Task: estimate the HSE03 result for the (100) surface of TiSnO4 (space group I-4m2) (7.6 Å film).
Answer: calculated minimum direct band gap 4.524 eV

Task: estimate the HSE06+D3(BJ) result for In2Ga3PAs4 (space group R3m).
Answer: calculated minimum direct band gap 0.799 eV

Q: What does HSE06@PBE give for 4H-CSi (space group No. 186)?
A: The calculated minimum direct band gap is 4.395 eV.
In experiments on CSi (cubic, F-43m), the smallest direct gap is 6.0 eV (300 K).

Task: estimate the PBE+D3(BJ) result for rhombohedral GaS (space group No. 166).
Answer: calculated minimum direct band gap 1.515 eV
Experiment gives GaS (3-layer polytype, R-3m) a band gap of 2.55 eV (film, room-temperature photoluminescence).

Task: estimate the PBEsol result for the (100) surface of KO3Cl (space group Pnma) (13.8 Å film).
Answer: calculated minimum direct band gap 5.343 eV
Experiment gives bulk KO3Cl (P21/m) a band gap of 8.0 eV (reflection and photoemission yield spectra).

Task: estimate the HSE06@PBE result for a nanosheet of orthorhombic Sb2Se3 (space group No. 62) (number of layers: 3).
Answer: calculated minimum direct band gap 1.337 eV
Experiment gives bulk Sb2Se3 (orthorhombic, Pnma) a smallest direct gap of 1.17 eV (298 K).

Q: What does PBEsol+D3(BJ) give for wurtzite CdSe(11-20) surface (4.3 Å thick film)?
A: The calculated minimum direct band gap is 2.340 eV.
In experiments on bulk CdSe (hexagonal, P63mc), the band gap is 1.74 eV.

Task: estimate the HSE06@PBE result for a nanosheet of trigonal HfSSe (space group No. 156) (number of layers: 4).
Answer: calculated minimum direct band gap 2.499 eV

Task: estimate the r2SCAN result for monoclinic AlAs2Ga4InP4(0 1 0) surface (space group No. 8) (17.8 Å thick film).
Answer: calculated minimum direct band gap 1.511 eV

Task: estimate the HSE06 result for a (001) film of InCl (about 9 Å thick, with Au for the outermost In).
Answer: calculated minimum direct band gap 4.066 eV

Q: What does HSEsol give for monoclinic PdPtS2(1 0 0) surface (space group No. 10) (9.2 Å thick film)?
A: The calculated minimum direct band gap is 1.216 eV.

Q: What does HSE06@PBE give for the (010) surface of Al3PAs2 (space group Imm2) (12.0 Å film)?
A: The calculated minimum direct band gap is 2.252 eV.

Q: What does r2SCAN give for tetragonal AgInTe2(1 0 0) surface (space group No. 113) (7.3 Å thick film)?
A: The calculated minimum direct band gap is 1.270 eV.
In the lab, bulk AgInTe2 (I-42d) shows a smallest direct gap of 1.12 eV (300 K, absorption).

Task: estimate the r2SCAN result for rock salt OSr(1 1 0) surface (9.0 Å thick film).
Answer: calculated minimum direct band gap 2.061 eV
When bulk OSr (NaCl type, Fm-3m) is measured, the smallest direct gap is 5.79 eV (single crystal, 2 K, direct gap at X point).

Q: What does PBEsol give for monoclinic S2Zr(0 1 0) surface (space group No. 14) (12.7 Å thick film)?
A: The calculated minimum direct band gap is 0.998 eV.

Q: What does HSE06@PBE give for a sheet of α-SnSe (space group Pnma) (2 layers)?
A: The calculated minimum direct band gap is 1.440 eV.
Experimentally, bulk SnSe (orthorhombic, Pnma) has a smallest direct gap of 1.2 eV (300 K).